First-principles data

lanthanum iron carbide (LaFeC2) in Cc was studied in PBEsol, where its cell volume per atom equals 13 Å³/atom.

cerium tin oxide (CeSnO4) in P4/mmm ((1+1) SL) was studied in HSE06, where its cell volume per atom equals 12 Å³/atom.

Within r²SCAN, Ce2 Co2 Ge1 H2 Si1 in P4mm ((1+1) SL) is found to have a cell volume per atom of 14 Å³/atom.

platinum diselenide (PtSe2) in R-3m was studied in rev-vdW-DF2, where its cell volume per atom equals 23 Å³/atom. In experiments on PtSe2 (P-3m1), the volume is 20.18 Å³/atom (diffraction).